First-principles data

Formula  Symmetry  System  Theory  Remark  Atomic volume [Å³/atom]  experimental value
Al4N2PAs  I-4, no. 82  -  r²SCAN  -  15.0  -
Pb6S2Te3Se  Cm, no. 8  -  PET-OMat-S (machine-learned potential)  -  31.7  -
BaVN3  Cmcm  -  GGA-PBEsol  -  15.2  -
Cu2SiSe3  Imm2, no. 44  pressurized to 0.5 GPa  HSEsol  -  20.2  -
La2Zn2Al4SiGe  Amm2  -  GGA-PBEsol  -  19.2  -
chalcopyrite silver indium selenide  I-42d, no. 122  ε_[110] = -4.5%, uniaxial  r2SCAN+D4  -  27.4  unstrained AgInSe2 (I-42d): volume = 27.27 Å³/atom (diffraction)
NbFeIrNi  P2/m  -  HSE  -  13.6  -
cesium platinide  Fm-3m, no. 225  -  LAK  -  48.5  -
LaHfAs  P4/nmm, no. 129  -  GGA-PBEsol  -  23.6  -
Hg4STe3  P3m1, no. 156  -  optB88-vdW  -  34.9  -
GaAl3Sb3As  Pmm2, no. 25  (100) plane strained biaxially by -0.75%  GGA-PBEsol  -  27.1  -
antiperovskite Ni3ZnC  -  (001) plane strained biaxially by +1.6%  LDA  -  10.2  -
GaAlNAs  P-4m2  -  vdW-DF3-opt1  -  16.1  -
NiCu3Ag2  P-3m1, no. 164  ε_[0001] = +1%, uniaxial  PET-OMAD-S (machine-learned potential)  -  13.1  -
low-pressure magnesium boron nitride  -  (0001) plane strained biaxially by +1.5%  rVV10  -  12.9  unstrained Mg3BN3 (P63/mmc): volume = 12.46 Å³/atom (diffraction)
CdZrSeO6  P312  -  r²SCAN  -  12.4  -
KNaCu2Se2  P-3m1  -  GGA-PBEsol  -  21.6  -
HfVW  P4/nmm, no. 129  -  r²SCAN  -  16.9  -
Pb3SnS2Se2  R-3m, no. 166  -  GGA-PBEsol  -  26.4  -
Ba2CaB2O6  R-3m, no. 166  -  GGA-PBEsol  -  13.6  Ba2CaB2O6 (C2/m): volume = 13.76 Å³/atom (diffraction)
HfNiCuIn  F-43m, no. 216  (001) plane strained biaxially by -2%  PET-OMat-S (machine-learned potential)  -  15.6  -
rhombohedral Bi2Te3  R-3m  at 1.5 GPa  LDA  -  31.8  Bi2Te3 (R-3m) at ambient pressure: volume = 33.87 Å³/atom (diffraction)
SrIn3  R-3m, no. 166  -  BEEF-vdW  doubtful: it relaxed to a cell whose proportions differ from the given one's by over 8%  32.3  -
HfNb3C4  Pm-3m, no. 221  -  SCAN+rVV10  -  11.4  -